At the PET-OMat-S (machine-learned potential) level, Fe2PdNi [Pmm2] shows a shear modulus (Hill average) of 58.82 GPa, a Young's modulus (Hill average) of 156.1 GPa, a Poisson's ratio (Hill average) of 0.327, a longitudinal speed of sound in a polycrystal of 5.008 km/s, a transverse speed of sound in a polycrystal of 2.538 km/s and an elastic Debye temperature of 364.1 K.

According to r2SCAN, RbMnSb [P4/nmm] (cell parameters taken from CsMnSb) has a shear modulus (Hill average) of 11.58 GPa, a Young's modulus (Hill average) of 25.47 GPa, a largest spin moment on one atom of 4.262 μB, a Poisson's ratio (Hill average) of 0.100 and a longitudinal speed of sound in a polycrystal of 2.489 km/s. Experiment gives unstrained RbMnSb (P4/nmm) an ordered moment of 4.22 μB (for Mn, at 9.9 K, by neutron diffraction).

At the PBE+D3(BJ) level, In2GaSb3 [P3m1] shows a shear modulus (Hill average) of 22.08 GPa, a Young's modulus (Hill average) of 56.67 GPa, an elastic constant C11 of 75.76 GPa, an elastic constant C12 of 28.58 GPa, an elastic constant C13 of 24.25 GPa and an elastic constant C33 of 86.47 GPa.

At the MACE-MPA-0 (machine-learned potential) level, B2 LaHg shows a shear modulus (Hill average) of 14.85 GPa, a Young's modulus (Hill average) of 40.36 GPa, an elastic constant C11 of 60.21 GPa, an elastic constant C12 of 41.32 GPa, an elastic constant C44 of 20.11 GPa and a Poisson's ratio (Hill average) of 0.359.

At the PBE level, Si [Ia-3] shows a shear modulus (Hill average) of 62.66 GPa, a Young's modulus (Hill average) of 150.2 GPa, an energy relative to the Cmcm structure of 68.61 meV/atom, a Poisson's ratio (Hill average) of 0.199, a Vickers hardness (empirical estimate) of 9.461 GPa and a longitudinal speed of sound in a polycrystal of 8.123 km/s. When Si (Fd-3m) is measured, the shear modulus is 63.7 GPa (300 K, sqrt(C44(C11-C12)/2) from single-crystal constants), the Young's modulus is 160 GPa (roughly), the Poisson's ratio is 0.23 (polycrystal), the microindentation hardness is 1100 kgf/mm² (293 K, as cast) and the longitudinal speed of sound is 8.4 km/s (298 K).

At the PET-OMat-S (machine-learned potential) level, Ni5S8 [C2/m] shows a shear modulus (Hill average) of 33.05 GPa and a Young's modulus (Hill average) of 84.96 GPa.

According to PBEsol, YGa2AlN4 [P-42m] has a shear modulus (Hill average) of 56.40 GPa, a Young's modulus (Hill average) of 151.7 GPa, an elastic constant C11 of 217.2 GPa, an elastic constant C12 of 140.6 GPa and an elastic constant C13 of 136.6 GPa.

According to PET-OMAD-S+D3(BJ) (machine-learned potential), ZrTiN2Br2 [Pmm2] has a shear modulus (Hill average) of 34.43 GPa and a Young's modulus (Hill average) of 84.21 GPa.

According to LDA, MgZnAsI [P3m1] has a shear modulus (Hill average) of 5.58 GPa, a Young's modulus (Hill average) of 15.80 GPa, an elastic constant C11 of 61.93 GPa, an elastic constant C12 of 48.50 GPa and an elastic constant C13 of 14.95 GPa.

According to PET-OMat-S (machine-learned potential), Mn3Co3Sn2 [P-4m2] has a shear modulus (Hill average) of 46.86 GPa, a Young's modulus (Hill average) of 124.2 GPa, an elastic constant C11 of 143.7 GPa, an elastic constant C12 of 100.7 GPa, an elastic constant C13 of 104.1 GPa and an elastic constant C33 of 160.6 GPa.

According to MACE-MPA-0 (machine-learned potential), GaCu2InO4 [C2/m] has a shear modulus (Hill average) of 44.05 GPa, a Young's modulus (Hill average) of 118.4 GPa, a Poisson's ratio (Hill average) of 0.344, a longitudinal speed of sound in a polycrystal of 5.533 km/s, a transverse speed of sound in a polycrystal of 2.701 km/s and an elastic Debye temperature of 385.1 K.

At the Stillinger-Weber (force field) level, HgZnSe2 [P63mc] shows a shear modulus (Hill average) of 22.50 GPa, a Young's modulus (Hill average) of 59.88 GPa, an elastic constant C11 of 100.4 GPa, an elastic constant C12 of 47.19 GPa, an elastic constant C13 of 38.57 GPa and an elastic constant C33 of 84.48 GPa.

At the GFN1-xTB (tight binding) level, In2PAs [P3m1] shows a shear modulus (Hill average) of 18.81 GPa, a Young's modulus (Hill average) of 51.13 GPa, an elastic constant C11 of 86.40 GPa, an elastic constant C12 of 50.67 GPa, an elastic constant C13 of 40.57 GPa and an elastic constant C33 of 109.5 GPa.

At the SevenNet-0 (machine-learned potential) level, ZrSnSe4 [I-4] shows a shear modulus (Hill average) of 2.76 GPa, a Young's modulus (Hill average) of 7.23 GPa, an elastic constant C11 of 8.66 GPa, an elastic constant C12 of 2.33 GPa, an elastic constant C13 of 7.52 GPa and an elastic constant C33 of 17.82 GPa.

According to GFN1-xTB (tight binding), hexagonal diamond Sn [P63/mmc] has a shear modulus (Hill average) of 20.96 GPa, a Young's modulus (Hill average) of 56.10 GPa, an elastic constant C11 of 88.94 GPa, an elastic constant C12 of 47.49 GPa, an elastic constant C13 of 37.66 GPa and an elastic constant C33 of 97.00 GPa. In experiments on Sn (tetragonal (white tin), I41/amd), the Young's modulus is 53 GPa. In experiments on Sn (tetragonal, I41/amd), the shear modulus is 20.4 GPa (polycrystal).

At the PET-OMat-S (machine-learned potential) level, ZnTe [F-43m] shows a shear modulus (Hill average) of 18.65 GPa, a Young's modulus (Hill average) of 48.59 GPa, an elastic constant C11 of 55.90 GPa, an elastic constant C12 of 33.51 GPa, an elastic constant C44 of 26.26 GPa and a Poisson's ratio (Hill average) of 0.302. Measurements on ZnTe (F-43m) find a shear modulus of 23.5 GPa, a Young's modulus of 64 GPa (zincblende, isotropic polycrystal average), a C11 of 71.3 GPa (300 K), a C12 of 40.8 GPa (zincblende, 298 K), a C44 of 31.2 GPa (cubic) and a Poisson's ratio of 0.3 (isotropic average of measured elastic constants).

At the PBEsol level, Ge2SSe [R-3m] shows a shear modulus (Hill average) of 51.34 GPa, a Young's modulus (Hill average) of 123.5 GPa, an elastic constant C11 of 133.8 GPa, an elastic constant C12 of 28.52 GPa, an elastic constant C13 of 46.19 GPa and an elastic constant C33 of 113.2 GPa.

At the PBEsol+D3(BJ) level, Sr3AsBi [Pm-3m] shows a shear modulus (Hill average) of 22.54 GPa, a Young's modulus (Hill average) of 55.30 GPa, an elastic constant C11 of 94.26 GPa, an elastic constant C12 of 3.44 GPa, an elastic constant C44 of 13.53 GPa and a Poisson's ratio (Hill average) of 0.227.

At the MEAM (force field) level, MnCo3 [R-3m] shows a shear modulus (Hill average) of 42.87 GPa, a Young's modulus (Hill average) of 119.6 GPa, an elastic constant C11 of 308.3 GPa, an elastic constant C12 of 152.8 GPa, an elastic constant C13 of 107.3 GPa and an elastic constant C33 of 359.1 GPa.

According to MACE-MPA-0 (machine-learned potential), MgCu5O6 [Cm] has a shear modulus (Hill average) of 17.58 GPa and a Young's modulus (Hill average) of 50.43 GPa.

At the rigid-ion Morse (force field) level, Sn2GeSiO8 [Cmmm] shows a shear modulus (Hill average) of 130.4 GPa and a Young's modulus (Hill average) of 334.0 GPa.

According to PBEsol, Al5NP3As [Imm2] has a shear modulus (Hill average) of 48.39 GPa, a Young's modulus (Hill average) of 124.1 GPa, a Poisson's ratio (Hill average) of 0.283, a Vickers hardness (empirical estimate) of 7.306 GPa and a longitudinal speed of sound in a polycrystal of 7.455 km/s.

At the PET-OMat-S (machine-learned potential) level, half-Heusler TaFeSb [F-43m] shows a shear modulus (Hill average) of 80.55 GPa, a Young's modulus (Hill average) of 209.4 GPa, an elastic constant C11 of 323.2 GPa, an elastic constant C12 of 100.2 GPa, an elastic constant C44 of 64.66 GPa and a Poisson's ratio (Hill average) of 0.300.

According to MACE-MPA-0 (machine-learned potential), ScGa2AlO6 [R3] has a shear modulus (Hill average) of 85.07 GPa, a Young's modulus (Hill average) of 222.2 GPa, an elastic constant C11 of 336.0 GPa, an elastic constant C12 of 155.5 GPa, an elastic constant C13 of 113.0 GPa and an elastic constant C33 of 296.0 GPa.